Computed values

rSCAN run on 3R-CaSi2 (R-3m) finished: density of states within about 0.4 eV of the Fermi level = 0.252 states/eV per atom
PBEsol run on In1 Sn1 Ti6 (P-6m2) finished: density of states within about 0.4 eV of the Fermi level = 1.178 states/eV per atom
AM05 run on CrMoN2 (P-3m1) (remark: doubtful) finished: density of states within about 0.4 eV of the Fermi level = 0.687 states/eV per atom
PBEsol run on Fe2AlB2 MAB phase finished: density of states within about 0.4 eV of the Fermi level = 0.496 states/eV per atom, spin polarisation near the Fermi level = -4.94 %, largest spin moment on one atom = 1.208 μB [experiment: ordered moment = 1.4 μB (orthorhombic AlFe2B2 type, for Fe, neutron powder diffraction)]
PBE+D3(BJ) run on Pt2 S1 Se2 Te1 (Pm) finished: density of states within about 0.4 eV of the Fermi level = 0.288 states/eV per atom
PBEsol run on Ge1 Pt2 Si1 (Pmc21) finished: density of states within about 0.4 eV of the Fermi level = 0.253 states/eV per atom
PBE run on Al1 As1 Te2 Zr2 (P-4m2), gallium substituting for aluminum (Ga_Al), substitution level 1/4 finished: density of states within about 0.4 eV of the Fermi level = 0.218 states/eV per atom
PBEsol run on Co2 Ni1 Si6 (P-3m1), lithium substituting for nickel (Li_Ni), substitution level 1/4 (remark: doubtful) finished: density of states within about 0.4 eV of the Fermi level = 0.233 states/eV per atom
PBEsol run on Ge3 Ir4 Si1 (R3), antimony substituting for silicon (Sb_Si), substitution level 1/4 (remark: doubtful: the average over energy may be far from the value at the Fermi level itself, and can even change the other way) finished: density of states within about 0.4 eV of the Fermi level = 0.247 states/eV per atom
PBEsol run on Mo1 W1 (C2/m), neutral missing molybdenum atom (V_Mo) (next to 4 Mo and 4 W), cell size N_atoms = 24 finished: density of states within about 0.4 eV of the Fermi level = 0.581 states/eV per atom
r2SCAN run on Al1 As2 Ga1 La12 (I4/mmm) finished: density of states within about 0.4 eV of the Fermi level = 1.125 states/eV per atom
PBE run on Ge1 Mo1 Si3 Ta1 (P4mm), zinc substituting for silicon (Zn_Si) (next to 1 Ge, 4 Mo, 4 Si and 1 Ta), 16.7% Zn-doped finished: density of states within about 0.4 eV of the Fermi level = 0.386 states/eV per atom
r2SCAN run on Ga13Ge2 (R-3m), Cl substituting for Ga (next to 2 Ge), 1 in 26 (remark: doubtful) finished: density of states within about 0.4 eV of the Fermi level = 0.255 states/eV per atom
MS2 run on TaWSSe3 (P3m1), neutral Se interstitial, 24-atom cell finished: density of states within about 0.4 eV of the Fermi level = 0.143 states/eV per atom
PBEsol run on Hf1 N6 Ti2 Zr3 (Amm2), oxygen substituting for nitrogen (O_N) (site 5 of 6), 16.7% O-doped finished: density of states within about 0.4 eV of the Fermi level = 0.378 states/eV per atom
PBE run on Hf2TiSe4Te2 (P3m1), Br substituting for Te (next to 3 Hf), 25% Br (remark: doubtful) finished: density of states within about 0.4 eV of the Fermi level = 0.297 states/eV per atom
SCAN run on InLiO (P4/mmm), neutral In-on-Li antisite, under -1.5% of biaxial strain in the (001) plane (on the ordered crystal's own axes), 24-atom cell (remark: doubtful: the cell isn't fully relaxed) finished: density of states within about 0.4 eV of the Fermi level = 0.145 states/eV per atom
PBEsol run on Cu3Sn4O12 (Im-3) finished: density of states within about 0.4 eV of the Fermi level = 0.322 states/eV per atom, spin polarisation near the Fermi level = 33.29 %, largest spin moment on one atom = 0.175 μB
PBE run on Ge1 Ni1 Pd1 Si1 (Pmm2) finished: density of states within about 0.4 eV of the Fermi level = 0.311 states/eV per atom
PBEsol run on Al2 C3 Zr5 (C2/m), neutral missing carbon atom (V_C) (site 1 of 2), cell size N_atoms = 30 finished: density of states within about 0.4 eV of the Fermi level = 0.441 states/eV per atom
PBEsol run on Hf3As2 (C2/m) finished: density of states within about 0.4 eV of the Fermi level = 0.574 states/eV per atom
PBEsol run on Ge5 Sn7 (Pmm2) (remark: doubtful) finished: density of states within about 0.4 eV of the Fermi level = 0.115 states/eV per atom
PBE run on Pb4 Pt1 Rh1 (Cmme) finished: density of states within about 0.4 eV of the Fermi level = 0.527 states/eV per atom
PBEsol run on Hf3 In1 N4 (Pm-3m), neutral hafnium antisite on the indium site (Hf_In), cell size N_atoms = 32 finished: density of states within about 0.4 eV of the Fermi level = 0.284 states/eV per atom
PBEsol run on La5Sn3 (P63/mcm), neutral H interstitial, 32-atom cell finished: density of states within about 0.4 eV of the Fermi level = 1.064 states/eV per atom
PBEsol run on TiNbAl6 (C2/m), neutral H interstitial, 24-atom cell finished: density of states within about 0.4 eV of the Fermi level = 0.264 states/eV per atom
r2SCAN run on cubic Laves phase SrPd2, neutral nitrogen in an interstitial position (N_i), cell size N_atoms = 24 finished: density of states within about 0.4 eV of the Fermi level = 0.399 states/eV per atom
PBE run on Sn (P63/mmc), antimony substitutional (Sb_Sn) (site 1 of 2), 12.5% Sb-doped finished: density of states within about 0.4 eV of the Fermi level = 0.341 states/eV per atom
SCAN run on W3MoSi8 (P2/m), neutral W vacancy (site 1 of 2), 24-atom cell finished: density of states within about 0.4 eV of the Fermi level = 0.128 states/eV per atom
r2SCAN run on As3 Cd4 Rb1 (R-3m), carbon substituting for arsenic (C_As) (4-fold site), 8.33% C-doped finished: density of states within about 0.4 eV of the Fermi level = 0.131 states/eV per atom
PBEsol run on As1 In2 N1 (R3m) finished: density of states within about 0.4 eV of the Fermi level = 0.189 states/eV per atom
r2SCAN+rVV10 run on Au1 Cu1 Sn2 (R3), gallium substituting for gold (Ga_Au) (site 1 of 3), substitution level 1/6 finished: density of states within about 0.4 eV of the Fermi level = 0.337 states/eV per atom